First-principles data

rutile-type OsO2, external pressure of 10 GPa; PET-OMAD-S (machine-learned potential); cell volume per atom 10.2 Å³ per atom; vs measured: OsO2 (P42/mnm) at ambient pressure: volume = 10.75 Å³/atom (diffraction)
NiAs-type IrSn (P63/mmc), +1.6% biaxial strain in the (0001) plane; PBE; cell volume per atom 20.2 Å³ per atom; vs measured: unstrained IrSn (P63/mmc): volume = 19.05 Å³/atom (diffraction)
TiMoCu2 (Pmmm, No. 47); PET-OMat-S (machine-learned potential); cell volume per atom 13.9 Å³ per atom
L12 AuAg3 (Pm-3m); PBE; cell volume per atom 17.7 Å³ per atom
Al2PAs (P-4m2, No. 115), -1% (001) biaxial strain; PBE; cell volume per atom 22.0 Å³ per atom
HgZn2S3 (P3m1, No. 156); LDA; cell volume per atom 20.4 Å³ per atom
GaScIn2N4 (R3m); PBEsol; cell volume per atom 11.4 Å³ per atom
calcite CaCO3 (R-3c); PET-MAD-S 1.6 (machine-learned potential); cell volume per atom 12.3 Å³ per atom; vs measured: volume = 12.25 Å³/atom (295 K, diffraction)
c-BAs; PET-OMat-S (machine-learned potential); cell volume per atom 14.0 Å³ per atom; vs measured: volume = 13.63 Å³/atom (diffraction)
Sr2MoWO8 (I-4, No. 82); PBEsol; cell volume per atom 14.5 Å³ per atom
GaAlP2 (P3m1, No. 156); PBEsol; cell volume per atom 20.3 Å³ per atom
orthorhombic SiS2 (Ibam), +2.4% uniaxial strain along [100]; PBE+D3(BJ); cell volume per atom 23.7 Å³ per atom; vs measured: unstrained SiS2 (Ibam): volume = 24.96 Å³/atom (diffraction)
zinc blende BN, +1% (001) biaxial strain; SevenNet-l3i5 (machine-learned potential); cell volume per atom 6.0 Å³ per atom; vs measured: unstrained BN (F-43m): volume = 5.91 Å³/atom (diffraction)
CoCuAl2 (Fm-3m, No. 225); LDA; cell volume per atom 11.6 Å³ per atom
InAl2N3 (I-4m2), -4.5% biaxial strain in the (001) plane; optB88-vdW; cell volume per atom 11.7 Å³ per atom
Li3Au (Fm-3m, No. 225), [001] axis strained uniaxially by -1.5%; LDA; cell volume per atom 14.4 Å³ per atom; vs measured: unstrained Li3Au (Fm-3m): volume = 15.64 Å³/atom (diffraction)
LuCu2Si2 (I4/mmm, No. 139); r2SCAN; cell volume per atom 15.0 Å³ per atom
delafossite PtCoO2; r2SCAN; cell volume per atom 10.2 Å³ per atom
AlB2-type ScB2 (P6/mmm, No. 191); PBE; cell volume per atom 10.0 Å³ per atom; vs measured: volume = 10.08 Å³/atom (diffraction)
TiSiN (I-4m2); r2SCAN; cell volume per atom 11.3 Å³ per atom
AuGa2 (Fm-3m), +3% biaxial strain in the (001) plane; vdW-DF-C09; cell volume per atom 19.8 Å³ per atom; vs measured: unstrained AuGa2 (Fm-3m): volume = 18.57 Å³/atom (diffraction)
WSi (P-6m2, No. 187); r2SCAN; cell volume per atom 14.8 Å³ per atom
rock-salt SrO (Fm-3m), at 6 GPa; LDA; cell volume per atom 15.4 Å³ per atom; vs measured: SrO (Fm-3m) at ambient pressure: volume = 14.99 Å³/atom (diffraction)
Ge, -0.75% (001) biaxial strain; MACE-MPA-0 (machine-learned potential); cell volume per atom 23.2 Å³ per atom; vs measured: unstrained Ge (Fd-3m): volume = 22.64 Å³/atom (298 K, diffraction)